Calculations on TlPb2Cl7 (P2_1/m) with HSE yield a computed minimum vertical gap between the valence and conduction bands of 3.08 eV.

Calculations on ThSiN (R-3m) with HSE yield a computed minimum vertical gap between the valence and conduction bands of 0.94 eV.

With r²SCAN, we obtain for ZnTaAsO6 (P312) a computed minimum vertical gap between the valence and conduction bands of 2.79 eV.

With HSE, we obtain for gamma-silver(I) iodide a computed minimum vertical gap between the valence and conduction bands of 2.50 eV. When it is measured, the band gap is 2.8 eV (zincblende).

Calculations on Ca3Be2As2S2 (R-3m) with HSE yield a computed minimum vertical gap between the valence and conduction bands of 2.79 eV.

With r²SCAN, we obtain for dysprosium orthoaluminate (Imma) (remark: 4f levels left out) a computed minimum vertical gap between the valence and conduction bands of 5.03 eV.

Calculations on Rb3WO4F (Imma) with r²SCAN yield a computed minimum vertical gap between the valence and conduction bands of 5.06 eV.

With r²SCAN, we obtain for LiLa2HO3 (Immm) a computed minimum vertical gap between the valence and conduction bands of 3.12 eV.

With r²SCAN, we obtain for Rb2MoO4 (C2/m) a computed minimum vertical gap between the valence and conduction bands of 5.02 eV.

Calculations on Ca2PCl (I41/amd) with HSE yield a computed minimum vertical gap between the valence and conduction bands of 2.17 eV.

With HSE, we obtain for cadmium(II) chloride (R-3m) a computed minimum vertical gap between the valence and conduction bands of 5.12 eV. As measured, CdCl2 (R-3m) has a band gap of 6.4 eV (single crystal, near-normal-incidence reflectance).

With HSE, we obtain for cristobalite-type boron arsenate a computed minimum vertical gap between the valence and conduction bands of 7.28 eV.

Calculations on CaMg2Sb2 (P-3m1) with HSE yield a computed minimum vertical gap between the valence and conduction bands of 2.10 eV.

Calculations on 3R-LaCuO2 with HSE yield a computed minimum vertical gap between the valence and conduction bands of 3.94 eV.

Calculations on Ca2P2S6 (P2_1/c) with HSE yield a computed minimum vertical gap between the valence and conduction bands of 4.24 eV.

With HSE, we obtain for ThOSe (P4/nmm) a computed minimum vertical gap between the valence and conduction bands of 1.57 eV. Experiment gives it a band gap of 1.65 eV (single crystal, single-crystal optical absorption).

Calculations on Rb4KF5 (I4/m) with HSE yield a computed minimum vertical gap between the valence and conduction bands of 7.75 eV.

Calculations on VBO4 (I-4) with HSE yield a computed minimum vertical gap between the valence and conduction bands of 4.55 eV.

Calculations on NeAs4XeO6 (Cm) with HSE yield a computed minimum vertical gap between the valence and conduction bands of 5.69 eV.

Calculations on alpha-gallium orthoarsenate with HSE yield a computed minimum vertical gap between the valence and conduction bands of 5.49 eV.

With HSE, we obtain for CsPdBr3 (P2_1/c) a computed minimum vertical gap between the valence and conduction bands of 2.51 eV.

With HSE06+D3, we obtain for PbSiF8 (C2/m) a computed minimum vertical gap between the valence and conduction bands of 4.93 eV, a mass density of 4.87 g/cm³ and an energy above the convex hull of competing phases of 67 meV atom⁻¹.

Calculations on Nd2GaAlO6 (P2_1/c) with r²SCAN (remark: 4f levels left out) yield a computed minimum vertical gap between the valence and conduction bands of 5.07 eV.

Calculations on stannite Cu2ZnSiTe4 (I-42m) with HSE yield a computed minimum vertical gap between the valence and conduction bands of 1.16 eV. Experimentally, it has a band gap of 1.47 eV (stannite, 300 K, direct).